First-principles data

ordered W₀.₇₅Mo₀.₂₅O₃ (Pmm2, no. 25), +3% uniaxial strain along [010] | PBEsol (remark: doubtful) | energy relative to the unstrained cell 8.397 meV/atom
CdSiNCl (P3m1, no. 156) | rev-vdW-DF2 | volume 18.0 Å³/atom
Ta₂V₃C₅ (P-6m2, no. 187), on the lattice of Ta2Nb3C5 | vdW-DF-cx | net moment 0.26 μB/atom
half-Heusler LuAuSn | MACE-MPA-0 (machine-learned potential) | energy of formation -0.82 eV/atom
Li2ZrTeO6 (R3), +0.8% biaxial strain in the (0001) plane | LDA+SOC | calculated band gap 3.11 eV; vs experimental value: unstrained Li2ZrTeO6 (R3): band gap 4.06 eV
dolomite CaMgC₂O₆ | r²SCAN | volume 10.7 Å³/atom; vs experimental value: volume 10.67 Å³/atom (297 K, diffraction)
ZnSiN2 (R3m), at 15 GPa | r²SCAN | change in volume -6.561 %
ZnSnSb₂ (I-42d, no. 122) | PET-OMAD-S (machine-learned potential) | energy of formation -0.02 eV/atom
rock-salt HgO | r2SCAN+D3(BJ) | energy of formation -0.28 eV/atom; vs experimental value: HgO (montroydite (red, orthorhombic), Pnma): formation enthalpy -90.83 kJ/mol (298.15 K)
WS₃ (P4/ncc, no. 130) | PET-OMat-S (machine-learned potential) (remark: doubtful: it relaxed to a cell whose proportions differ from the given one's by over 8%) | volume 27.9 Å³/atom
monoclinic InSe (C2/m, no. 12) | PBE+D3(BJ) | volume 25.7 Å³/atom
SrCaGa2H2F8 (I4/mmm) | PBEsol | hole mass (harmonic mean over directions) 7.369 m_e
CuTe, sheet, +3% biaxial strain in its plane | PBE | density of states within about 0.2 eV of the Fermi level 0.411 states/eV per atom | mean in-plane stress, positive in tension 1.561 N/m
Ruddlesden-Popper Ba₂SnO₄ (I4/mmm, no. 139), -1.5% biaxial strain in the (001) plane | PBEsol (remark: without LO-TO splitting) | top optical phonon 652 cm-1
ordered Ba₀.₅Sr₀.₅TiO₃ (P4/mmm, no. 123) | PBEsol | calculated smallest direct gap 1.782 eV; vs experimental value: Ba0.5Sr0.5TiO3 (alloy, Pm-3m): smallest direct gap 3.96 eV (film, optical transmittance)
Pt₃Cu₃Si₂ (Pmmm, no. 47) | PET-OMat-S (machine-learned potential) | bulk modulus 185 GPa
Ca₃TiCAs₂ (P-6m2, no. 187), at 2 GPa | optB88-vdW (remark: not the ground state) | density of states within about 0.2 eV of the Fermi level 0.577 states/eV per atom | spin polarisation near the Fermi level 4.83 % | largest spin moment on one atom 0.673 μB
Ru₃AuAlB₇ (Pm, no. 6), -2% biaxial strain in the (001) plane | PET-MAD-S 1.6 (machine-learned potential) | energy relative to the unstrained cell 7.085 meV/atom | mean in-plane stress, positive in tension -7.176 GPa
PrNi₉Si₂ (I4₁/amd, no. 141) | PBE | volume 12.5 Å³/atom
PbGe9 (Imm2) | PET-OMat-S (machine-learned potential) | energy of formation 0.07 eV/atom
HfVO4 (Pc), spins alternating (001) planes | PBEsol | density of states within about 0.4 eV of the Fermi level 0.413 states/eV per atom | largest spin moment on one atom 0.611 μB | energy relative to the ferromagnetic start 62.01 meV per V atom
α-Ta₅Si₃ (I4/mcm, no. 140), +0.8% biaxial strain in the (001) plane | PBEsol | lattice constant a 6.557 Å | lattice constant c 11.75 Å | density 13.00 g/cm³ | mean distance to the nearest neighbour 2.562 Å | shortest distance from Si to its first shell of neighbours 2.416 Å | longest distance from Si to its first shell of neighbours 2.938 Å; vs experimental value: unstrained Ta5Si3 (I4/mcm): density 13.06 g/cm³ (X-ray); unstrained Ta5Si3 (T1, tetragonal, I4/mcm): a = 9.88 Å
CrNbN₂ (R-3m, no. 166) | r²SCAN (remark: doubtful: it relaxed to a cell whose proportions differ from the given one's by over 8%) | volume 9.9 Å³/atom
CdZn₅O₆ (Cm, no. 8), +1% uniaxial strain along [100] | PBE | lattice constant a 12.41 Å | lattice constant b 3.324 Å | lattice constant c 7.911 Å | density 5.634 g/cm³ | mean distance to the nearest neighbour 2.016 Å | shortest distance from O to its first shell of neighbours 1.975 Å
Ge2InSbTe5 (P3m1) | rev-vdW-DF2 | volume 31.2 Å³/atom
21R-SiC | r²SCAN | volume 10.3 Å³/atom; vs experimental value: SiC (P3m1): volume 10.35 Å³/atom (diffraction)
Sc₄AlBN₆ (P3m1, no. 156) | PET-OMat-S (machine-learned potential) | energy of formation -1.29 eV/atom
In₂GaPAs₂ (P3m1, no. 156) | r²SCAN | calculated smallest direct gap 0.149 eV
Ti₇C₂N₅ (C2/m, no. 12), C2/m order with 43% unlike pairs | PBE | energy of formation -1.58 eV/atom
ordered MoS₀.₅Se₀.₇₅Te₀.₇₅ (P3m1, no. 156) | PBE+D3(BJ) | elastic constant C44 22.63 GPa | Poisson's ratio (Hill average) 0.201
ordered Na₃CrO₄Br₀.₅Cl₀.₅ (P4mm, no. 99) | LDA | density 2.962 g/cm³ | mean distance to the nearest neighbour 2.001 Å | lattice constant a 7.243 Å | lattice constant c 5.187 Å | mean distance from the Na site to its 6 nearest neighbours 2.498 Å
Mn₃Ni₃AsP₂ (P-6, no. 174), -2.4% biaxial strain in the (0001) plane | PBEsol | net moment 0.75 μB/atom